DFT results

At the the RPA on formation and cohesion (on r²SCAN's orbitals) level, NiAs-type TiSb in P63/mmc (remark: from hcp Ti) shows an E_f (RPA) of -0.56 eV atom⁻¹. In experiments on it, the formation enthalpy is -127 kJ/mol (give or take 0.025, at 298 K, by direct synthesis calorimetry). At the the RPA on formation and cohesion (on r²SCAN's orbitals) level, rhombohedral Zr₃WRe₅ in #166 (remark: from hcp Zr) shows an E_f (RPA) of -0.32 eV atom⁻¹. At the the RPA on formation and cohesion (on r²SCAN's orbitals) level, rhombohedral MnFe₃Co₄ in #166 (remark: from α-Mn and ferromagnetic hcp Co) shows an E_f (RPA) of -0.10 eV atom⁻¹. At the the RPA on formation and cohesion (on r²SCAN's orbitals) level, epsilon-TaN in #189 shows an E_f (RPA) of -1.25 eV atom⁻¹ and an E_coh (RPA) of 7.67 eV atom⁻¹. In the lab, it shows a cohesive energy of 7.8 eV per atom (hexagonal, atomization enthalpy at 298 K, thermochemical cycle). In the lab, TaN (hexagonal) shows a formation enthalpy of -251 kJ/mol (298 K). At the the RPA on formation and cohesion (on r²SCAN's orbitals) level, bismuthinite (Bi₂S₃) shows an E_f (RPA) of -0.43 eV atom⁻¹ and an E_coh (RPA) of 3.08 eV atom⁻¹. Measurements on Bi2S3 (Pnma) find a formation enthalpy of -143.1 kJ/mol (bismuthinite) and a cohesive energy of 2.89 eV per atom (heats of formation).